Simulation summary

We ran PET-MAD-S 1.6 (machine-learned potential) on MoP2 in Cmc21 and found that its volume is 14.8 Å³/atom.

When Hf substituting for In (site 1 of 2) in In2AlP3 in P3m1 (1 in 8) is calculated with DFT (LDA) (remark: doubtful: the moment doesn't fit the electron count, so bands are partly filled on this k-mesh), the net spin moment of the cell is 0.547 μB and the largest spin moment on one atom is 0.180 μB.

In experiments on the (110) surface of ZnTe (F-43m), the ionisation energy is 5.75 eV ((110) face). When the (110) surface of ZnTe in F-43m (17.2 Å film) is calculated with DFT (PBEsol), the ionization energy is 5.12 eV.

When a Nb dopant on a W site (NbW) (site 2 of 2) in hexagonal WN in P63/mmc (1 of 16 replaced) is calculated with DFT (PBE), the substitution energy is -2.11 eV.

When monoclinic ordered Sn0.75Ge0.25O2 in P2/m is calculated with DFT (PBEsol), the lattice constant a is 4.674 Å, the lattice constant b is 3.145 Å and the lattice constant c is 9.386 Å.

We ran DFT (r2SCAN) on an Al dopant on a Ge site (AlGe) in orthorhombic GeS2 in Ibam (-2.4% biaxial strain in the (001) plane, 1/12 doping) and found that its net spin moment of the cell is 0.998 μB and its largest spin moment on one atom is 0.099 μB.

We ran PET-MAD-S 1.6 (machine-learned potential) on GaAlSbAs in I212121 and found that its bulk modulus is 58 GPa.

When In substituting for Ge in Pd2GeSi in Pmn21 (12.5% In) is calculated with DFT (r2SCAN), the lattice constant a is 3.440 Å, the lattice constant b is 5.814 Å, the lattice constant c is 6.255 Å, the mean distance from the doped site to its 8 nearest neighbours is 2.765 Å and the change in volume per atom is 1.099 %.